Simulation summary

Compound, Symmetry, System, Functional, Remark, Result, observed
CuInSeS, Pmm2, 3 + 3 superlattice, PBEsol, -, K0 69 GPa, -
Y2CSe, R3m, -, PET-OMat-S+D3(BJ) (machine-learned potential), -, "c44 53.78 GPa; maximum phonon frequency at Γ (simulation cell) 453.8 cm^-1; ν_VRH 0.238; speed of sound (longitudinal, polycrystalline) 5.667 km s⁻¹; polycrystalline transverse sound velocity 3.323 km s⁻¹; elastic Debye temperature θD 406.0 K", -
wurtzite GeC, P63mc, -, LDA, -, volume 11.7 Å^3/atom, -
Ta5Nb5Ru2, P2/c, 2 + 2 superlattice, PET-OMAD-S (machine-learned potential), -, E_form -0.15 eV per atom, -
Li2PbPH, Cmcm, -, WC, -, density of electronic states g(E) within roughly 0.4 eV on either side of the Fermi level 0.130 states/eV per atom, -
MnCdSe2, P-6m2, 2 + 2 superlattice, r²SCAN, not the ground state, largest single-site spin moment (m_max) 4.363 μB, -
HfSb2, P4/nmm, -, MS-B86bl, -, E_form -0.39 eV per atom, -
Ru2SiGe, R-3m, 2 + 2 superlattice, r²SCAN, -, density of electronic states g(E) within roughly 0.4 eV on either side of the Fermi level 0.174 states/eV per atom, -
Co2PtNi3, P3m1, -, EAM (force field), -, volume 11.6 Å^3/atom, -
Ga2TeSe, -, "2D sheet, two layers, turned 180°, Se over Ga", HSEsol, -, computed energy gap 1.69 eV, -
CuBSeS, I2_12_12_1, 1 + 1 superlattice, LDA, -, direction-averaged hole mass mh (harmonic mean) 0.583 m_0, -
Ba2Pt2InSnGe4, P4mm, 1 + 1 superlattice, HISS, -, density of electronic states g(E) within roughly 0.4 eV on either side of the Fermi level 0.271 states/eV per atom, -
CrW3, Immm, -, AM05, -, computed energy gap 0.00 eV, -
Ta4Al3Si3, P2/m, 1 + 1 superlattice, PBEsol, -, volume 15.5 Å^3/atom, -
UBiTe, P4/nmm, -, AM05, -, density of electronic states g(E) within roughly 0.4 eV on either side of the Fermi level 2.350 states/eV per atom; spin polarization P close to the Fermi level 87.36 %; largest single-site spin moment (m_max) 2.504 μB, -
InGaAs2, P3m1, 1 + 1 superlattice, PBEsol, -, volume 25.4 Å^3/atom, -
V10PtRh, Pmma, 2 + 2 superlattice, PBEsol, -, E_form -0.27 eV per atom, -
CaMg2Sb2, I4/mmm, -, SG4, -, volume 27.1 Å^3/atom, CaMg2Sb2 (P-3m1): volume 28.51 Å³/atom (diffraction)
MgAl2Se4, P-42m, -, r²SCAN, -, volume 25.2 Å^3/atom, -
wurtzite GaSb, -, -, r²SCAN, -, volume 28.8 Å^3/atom, -
Co3Ru3Al5Ge, Cmmm, 2 + 2 superlattice, v2-sregTM, -, density of electronic states g(E) within roughly 0.4 eV on either side of the Fermi level 0.513 states/eV per atom; spin polarization P close to the Fermi level 11.09 %; largest single-site spin moment (m_max) 0.326 μB, -
ReWTe4, P-3m1, 2 + 2 superlattice, HSE06, -, net magnetization 0.17 μB/atom, -
Ca6Mg2CN, P4/mmm, 1 + 1 superlattice, PET-MAD-S 1.6 (machine-learned potential), -, K0 36 GPa, -
NbMoAs2, Imm2, 1 + 1 superlattice, vdW-DF3-opt1, doubtful: it includes the strain energy of another functional's geometry, E_form -0.45 eV per atom, -